{"compound": "Cd3HgZn2Te6", "space_group": "P3m1", "system": "at 1.5 GPa", "method": "GLLB-SC", "computed band gap [eV]": 0.8}
{"compound": "NbAu₄", "space_group": "I4/m", "system": "uniaxial strain ε = -0.8% along [001]", "method": "PET-OMat-S (machine-learned potential)", "volume [Å³ per atom]": 18}
{"compound": "Mg5S2Te3", "space_group": "I-4m2", "method": "SCAN+rVV10", "computed band gap [eV]": 2.9}
{"compound": "Ru₂RhNi", "space_group": "P2/m", "method": "LDA", "volume [Å³ per atom]": 13}
{"compound": "WZrO₄", "space_group": "Imm2", "system": "in the unit cell of WMoO₄", "method": "PBEsol", "computed band gap [eV]": 0.0}
{"compound": "Ba₃ZnCdSb₄", "space_group": "Cm", "method": "PBEsol", "energy of formation [eV per atom]": -0.8}
{"compound": "PbTe", "space_group": "P63/mmc", "system": "-0.8% uniaxial strain along [11-20]", "method": "LDA", "volume [Å³ per atom]": 33, "observed": "unstrained PbTe (Fm-3m): volume = 33.73 Å³/atom (diffraction)"}
{"compound": "Cs₂TaNbO₆", "space_group": "Imm2", "method": "r2SCAN", "computed band gap [eV]": 4.4}
{"compound": "PdAuIn₂", "space_group": "Fm3̄m", "method": "HSE06", "density of states within about 0.2 eV of the Fermi level [states/eV per atom]": 0.195, "mean Fermi velocity [10⁵ m/s]": 14.27}
{"compound": "HfTi₅W₂Zn₄", "space_group": "I4/mmm", "method": "AM05", "remark": "doubtful: it includes the strain energy of another functional's geometry", "energy of formation [eV per atom]": -0.2}
{"compound": "AgAuBi2O4", "space_group": "C2/m", "method": "HSE06", "mean electron mass [electron masses]": 0.38}
{"compound": "Sr₃CaHg₂Ge₂", "space_group": "P4̄m2", "method": "r2SCAN", "density [g/cm³]": 6.173, "mean distance to the nearest neighbour [Å]": 3.309, "lattice constant a [Å]": 5.467, "lattice constant c [Å]": 7.645, "mean distance from Sr to its 8 nearest neighbours [Å]": 3.354, "mean distance from Ca to its 8 nearest neighbours [Å]": 3.284}
{"compound": "BeCd₂Te₃", "space_group": "P3m1", "method": "mBEEF", "computed smallest direct gap [eV]": 1.531}
{"compound": "Ti₂SSeTe₂", "space_group": "Pm", "method": "optB88-vdW", "energy of formation [eV per atom]": -1.1}
{"compound": "BaPd₂Sn", "space_group": "R3̄m", "method": "MACE-MPA-0 (machine-learned potential)", "elastic constant C44 [GPa]": 12.95, "Poisson's ratio (Hill average)": 0.287, "longitudinal speed of sound in a polycrystal [km/s]": 3.162, "transverse speed of sound in a polycrystal [km/s]": 1.727, "elastic Debye temperature [K]": 191.6}
{"compound": "Pb₂CdSn₃Te₆", "space_group": "C2/m", "method": "PBEsol", "shear modulus (Hill average) [GPa]": 24.09, "Young's modulus (Hill average) [GPa]": 61.70, "Poisson's ratio (Hill average)": 0.280, "longitudinal speed of sound in a polycrystal [km/s]": 3.286, "transverse speed of sound in a polycrystal [km/s]": 1.815, "elastic Debye temperature [K]": 191.3}
{"compound": "Sc₂TiNbO₇", "space_group": "Cm", "method": "PBEsol", "bulk modulus [GPa]": 130}
{"compound": "ZnAl₄Sb₄S", "space_group": "R3m", "system": "+3.38% shear deformation between [0001] and [11̄00]", "method": "OFR2", "computed band gap [eV]": 0.5}
{"compound": "antifluorite Li₂O", "system": "+2.25% shear deformation between [001] and [110]", "method": "r2SCAN+D3(BJ)", "remark": "without LO-TO splitting", "top optical phonon [cm⁻¹]": 568, "observed": "unstrained Li2O (antifluorite, Fm-3m): highest zone-centre phonon = 520 cm⁻¹ (powder, Raman spectroscopy)"}
{"compound": "ZnMoO₄", "space_group": "P2₁/c", "method": "HSE06", "computed smallest direct gap [eV]": 5.785, "observed": "ZnMoO4 (P2/c): band gap = 3.17 eV (powder, diffuse reflectance)"}
{"compound": "BaCaAu₂As₂", "space_group": "C2/m", "method": "PET-OMAD-S (machine-learned potential)", "volume [Å³ per atom]": 24}
{"compound": "La₂TaNb₃Ir₄", "space_group": "C222", "method": "MACE-MPA-0 (machine-learned potential)", "bulk modulus [GPa]": 135}
{"compound": "W₂Co₃Al", "space_group": "Cmmm", "system": "-3.6% isotropic strain within the (001) plane", "method": "HSE06", "remark": "without LO-TO splitting", "top optical phonon [cm⁻¹]": 494}
{"compound": "Mg₆ZnS₂Se₅", "space_group": "R3m", "method": "PBE0", "computed band gap [eV]": 3.7}